tetragonal Hf$_2$PbCaO$_6$ (space group P4/mmm, no. 123) by DFT-PBEsol -> E$_{form}$ -2.88 eV per atom
zinc-blende GaSb (space group F-43m) by PBEsol+D3 -> theoretical minimum direct band gap 0.188 eV [expt.: band gap 0.81 eV (zincblende, 4 K)]
CsSnI3 (space group P4/mbm) by DFT-PBEsol (remark: doubtful: the gap is so narrow that the bands may be inverted) -> orientationally averaged effective hole mass (harmonic average) 0.050 m_0
orthorhombic Ag$_3$Ir (space group Pnnm, no. 58) by DFT-PBE -> magnetic moment 0.13 μB/atom
orthorhombic tantala (Ta$_2$O$_5$) (space group Pmmn, no. 59), biaxial ε$_∥$ = -1%, (100) plane by DFT-PBE -> lattice parameter a 3.900 Å, lattice constant b 12.99 Å, lattice parameter c 3.866 Å, theoretical density 7.491 g/cc, mean nearest-neighbour (NN) spacing 1.943 Å, minimum distance from O to its nearest neighbors 1.907 Å [expt.: unstrained Ta2O5 (phase not stated): density 8.2 g/cm³ (printed as specific gravity)]
orthorhombic ordered Ta$_{0.5}$Nb$_{0.5}$C (space group Pmm2, no. 25) by MACE-MPA-0 (machine-learned potential) -> mean atomic volume 11.7 Å^3/atom
tetragonal Ni$_3$CoSi$_8$ (space group P4/mmm, no. 123), biaxial ε$_∥$ = +1%, (001) plane by DFT (LDA) -> DOS within ~0.4 eV of E$_F$ 0.224 states/eV per atom
cubic CoFePb$_2$O$_6$ (space group Fm-3m, no. 225), at 4 GPa by DFT (LDA) -> DOS within ~0.2 eV of E$_F$ 0.634 states/eV per atom, spin polarisation of the electronic states near the Fermi level -13.79 %, highest spin moment of any atom 2.306 Bohr magnetons
cubic ordered LiTa$_{0.5}$Nb$_{0.5}$O$_3$ (space group Fm-3m, no. 225) by DFT-PBEsol -> mean atomic volume 12.1 Å^3/atom
SnTa2S4Se2, sheet by DFT-PBEsol -> DOS within ~0.2 eV of E$_F$ 0.270 states/eV per atom
MoO3 (space group Cmcm), +1% biaxial strain in the (010) plane by rev-vdW-DF2 -> elastic strain energy 3.044 meV per atom, avg. in-plane stress (+ = tension) 4.010 GPa
monoclinic ordered GaP$_{0.25}$As$_{0.25}$Sb$_{0.5}$ (space group Cm, no. 8), biaxial ε$_∥$ = +1.6%, (001) plane by optB88-vdW -> elastic strain energy 4.224 meV per atom, avg. in-plane stress (+ = tension) 1.559 GPa
rhombohedral AlAg$_5$Sc$_2$ (space group R-3m, no. 166), -1% strain applied along the [11-20] axis by DFT-PBE -> DOS within ~0.2 eV of E$_F$ 0.609 states/eV per atom, elastic strain energy 0.283 meV per atom, longitudinal stress in uniaxial tension (+) or compression (−) -0.463 GPa
SnO2 (space group Pbcn), on the lattice of TiO2 by DFT-PBEsol -> orientationally averaged electronic relative permittivity ε$_r$,∞ 4.142, long-wavelength refractive index n$_∞$ averaged over polarisation directions 2.035 [expt.: unstrained SnO2 (rutile, P42/mnm): electronic permittivity 4; unstrained SnO2 (tetragonal, P42/mnm): refractive index 1.997 (293 K)]
orthorhombic ordered PbTe$_{0.5}$S$_{0.5}$ (space group Imma, no. 74) by SCAN -> DOS within ~0.2 eV of E$_F$ 0.182 states/eV per atom
orthorhombic Zr$_2$SrSnO$_6$ (space group Amm2, no. 38) by MACE-MPA-0 (machine-learned potential) -> E$_{form}$ -2.96 eV per atom